Computed values

PET-OMat-S (machine-learned potential) gives ScYN2 in Pmm2 (remark: without LO-TO splitting) a highest zone-center phonon frequency of 600 cm-1.
In the lab, NO2 (P21/c) shows a volume of 13.54 Å³/atom (228 K, diffraction). HSE06+D3 predicts that nitrogen dioxide (NO2) in P-1 (remark: doubtful: two programs disagree under rVV10) has a volume of 13.5 Å³/atom.